Calculated properties

SevenNet-0 (machine-learned potential) gives Al3Se3S in R-3m a lowest zone-center optical phonon frequency (negative if imaginary) of 70.01 cm^-1.
LDA predicts that B2 RhGa has an E_form of -0.68 eV per atom. Experiment gives RhGa (Pm-3m) a formation enthalpy of -146.4 kJ/mol, or -0.7587 eV/atom (powder, high-temperature direct synthesis calorimetry).
GLLB-SC predicts that Sc5CuSe6S2 in R3m has a calculated bandgap energy of 2.16 eV.
r²SCAN+D3(BJ) gives C6H10ClNPbS2 in P-1 a volume of 11.6 Å³/atom.
optPBE-vdW predicts that RuNi3Ag3Al in R3m (remark: doubtful: it includes the strain energy of another functional's geometry) has an E_form of 0.20 eV per atom.
PBEsol predicts that Zn2Hf7O16 in R-3 has an electron effective mass m* of 0.50 m0.
PBEsol+D3 gives a two-dimensional structure of As2Te3 an E_vac − E_CBM of 4.29 eV.
HSE06 predicts that K2TeAt6 in I4/m has a crystallographic density D_x of 5.800 g cm⁻³, an average distance from each atom to its closest neighbor of 3.213 Å, a cell length a of 8.178 Å, a c-axis length of 12.55 Å and an average K-site bond length (8 nearest neighbors) of 3.964 Å.
HSE06 predicts that ScTi3Co8 in R3m (remark: doubtful: it includes the strain energy of another functional's geometry) has an E_form of 0.28 eV per atom.
MACE-MPA-0 (machine-learned potential) predicts that MnFe6Al5 in Cmmm has a K_0 of 136 GPa.
HSE06 predicts that Li2SnF6 in R3 has a calculated bandgap energy of 7.92 eV.
PET-OMat-S (machine-learned potential) predicts that Hf2Ni6B in Fm-3m (remark: without LO-TO splitting) has a top zone-centre optical mode of 581 cm^-1.
PBEsol gives MoAs2 in C2/m (-2% biaxial strain in the (010) plane) a density of states within about 0.2 eV of the Fermi energy of 0.356 states/eV per atom, an E_strain of 15.56 meV/atom and a ⟨σ_∥⟩ (tension positive) of -7.567 GPa.
PET-OMat-S (machine-learned potential) predicts that Hf4TiMo in Amm2 has a volume of 20.4 Å³/atom.
r2SCAN predicts that half-Heusler YNiBi in F-43m (+2% biaxial strain in the (001) plane) has a lowest zone-center optical phonon frequency (negative if imaginary) of 134.4 cm^-1.
PET-OMat-S (machine-learned potential) gives TiV3S2Se4Te2 in P3m1 (remark: doubtful: it includes the strain energy of another functional's geometry) an E_form of -0.66 eV per atom.
PBEsol gives CoCu4In in F-43m (-0.8% biaxial strain in the (001) plane) a net spin moment of 0.18 Bohr magnetons per atom.
r²SCAN+rVV10 gives WHfS2Te2 in P-3m1 a density of states within about 0.4 eV of the Fermi energy of 0.455 states/eV per atom.
r2SCAN gives Al5InP2As4 in P3m1 (+1% uniaxial strain along [1-100]) an electron effective mass m* of 0.34 m0.
DD-r²SCANH predicts that SrZnC2O6 in R-3 has a calculated bandgap energy of 8.36 eV.
PBEsol predicts that Fe2In in P-3m1 (on the lattice of Fe2Al) has a net spin moment of 1.41 Bohr magnetons per atom.
HSEsol gives Sr4Sb2S in I4/mmm a calculated minimum direct energy gap of 1.484 eV.
r2SCAN predicts that Ag2NiPbO4 in P2/m (remark: not the ground state) has a crystallographic density D_x of 8.085 g cm⁻³, an average distance from each atom to its closest neighbor of 2.076 Å, a cell length a of 5.453 Å, a lattice parameter b of 3.257 Å, a c-axis length of 6.593 Å and a β (conventional cell) of 106.9 deg.
r2SCAN predicts that MgZrCo2 in Fm-3m (+4.5% biaxial strain in the (110) plane, other dimensions held) has a density of states within about 0.2 eV of the Fermi energy of 0.358 states/eV per atom, an average v_F of 2.941 10⁵ m/s and a ⟨σ_∥⟩ (tension positive) of 12.19 GPa.
PET-OMAD-S (machine-learned potential) predicts that Ba2LuWO6 in Fm-3m has a lowest zone-center optical phonon frequency (negative if imaginary) of -39.08 cm^-1.
PBEsol gives Ta2Nb7 in C2/m (at 8 GPa) a volume of 16.9 Å³/atom.
HSE06 gives Nb3VAu2 in Pm a calculated bandgap energy of 0.00 eV.
rVV10 predicts that SiSe2 in P-3m1 has an elastic stiffness constant C33 of 36.02 GPa, an elastic stiffness constant C44 of 9.31 GPa and a Poisson's ratio ν_H in the Hill approximation of 0.247.
SCAN+rVV10 predicts that H4PbPCl3 in R3 has an orientationally averaged effective hole mass (harmonic average) of 0.300 m0.
r2SCAN predicts that BeTe in F-43m (+0.8% biaxial strain in the (111) plane) has a calculated bandgap energy of 2.35 eV. In the lab, unstrained BeTe (F-43m) shows a band gap of 2.8 eV.
HSE06 gives hexagonal WC in P-6m2 (+0.75% biaxial strain in the (11-20) plane) a volume of 10.4 Å³/atom. Experiment gives unstrained WC (P-6m2) a volume of 10.38 Å³/atom (diffraction).
r2SCAN predicts that Ba6CdBiSb in P-6 has a density of states within about 0.2 eV of the Fermi energy of 0.517 states/eV per atom.